DFT results

| Compound | Space group | Case | Theory | Remark | Calculated minimum vertical band gap [eV] | experiment |
|---|---|---|---|---|---|---|
| LiGaAsCl | I212121 | at 3 GPa | DFT (PBE) | - | 1.075 | - |
| α-Ga4GeO8 | C2/m | at 12 GPa | HSE06@PBE | - | 4.508 | - |
| ordered W0.5Mo0.5Se2 | P-6m2 | -3.6% biaxial strain in the (0001) plane, other dimensions held | GFN1-xTB (tight binding) | doubtful: it relaxed to a cell whose proportions differ from the given one's by over 8% | 1.569 | unstrained W0.5Mo0.5Se2 (alloy, P63/mmc): smallest direct gap 1.6 eV (80 K, reflectance) |
| PbHg3Se2Te2 | Pm | - | HSE06@PBE | - | 0.808 | - |